formula  space group  case  method  remark  static dielectric constant  experiment
3C-silicon carbide  F-43m  biaxially strained by -1% in the (111) plane  AM05  -  10.3  unstrained SiC (3C, F-43m): static permittivity 9.7 (300 K)
LiTiPtGa  F-43m  -  PBEsol  -  28.3  -
K2TaNbO6  Cm  +2% uniaxial strain along [001]  PBEsol  -  74.7  KTa0.50Nb0.50O3 (alloy): static permittivity 290 (at 12.5 GHz, 350 nm film on R-plane sapphire, resonant cavity)
Ac2SH4  R-3m  -  PBEsol  -  13.4  -
YGaCO  R-3m  -  PBEsol  -  20.6  -
Cs2InCl5  P4/mmm  -  PBEsol  -  7.7  -
B5P2AsSb2  P1  P1 chemical order, 56% hetero-pairs  PBEsol  -  11.2  -
MgC2  I4/mmm  -  PBEsol  -  18.9  -
β-beryllium oxide  -  biaxially strained by +1% in the (001) plane  PBEsol  -  7.0  unstrained BeO (wurtzite, P63mc): static permittivity 6.5 (293 K, at 1 MHz)
RbUO3Cl  P21/m  -  PBEsol  -  11.1  -
CsScH2P2O8  P2_1/c  [100] axis strained by +4.5%, remaining dimensions unchanged  PBEsol  -  9.8  -
double perovskite Ba2CdWO6  -  at 6 GPa  PBEsol  -  32.6  -
Na2CdSiSe4  I-42m  -  PBEsol  -  8.0  -
LiHfIrSn  F-43m  -  PBEsol  -  25.9  -
Ag2AlBiO4  P2/m  -  PBEsol  -  18.6  -
InScN2  P3m1  -  PBEsol  doubtful  38.0  -
LiAs3O8  C2/m  -  PBEsol  -  24.4  -
calcium sulfate  I4_1/a  same cell size and shape as CaSeO4  PBEsol  -  19.9  unstrained CaSO4 (Cmcm): static permittivity 5.6
Mg2GeS4  P-3m1  -  PBEsol  -  10.8  -
wurtzite GeC  P63mc  -2.25% biaxial strain in the (0001) plane  PBEsol  -  10.7  -
CuAu-ordered Ga2PAs  -  (001) in-plane biaxial strain of +2%, no out-of-plane cell relaxation  PBEsol  doubtful: the k-mesh, or the interpolation on it, may be too coarse  15.6  -
magnesium scandium sulfide thiospinel  -  [001] axis strained by +3%, remaining dimensions unchanged  PBEsol  -  16.4  -
lithium chloride  P6_3mc  -  LDA  -  4.4  LiCl (Fm-3m): static permittivity 11.95 (tabulated)
cesium hydride  Pm-3m  biaxially strained by +3% in the (111) plane  LDA  -  13.9  -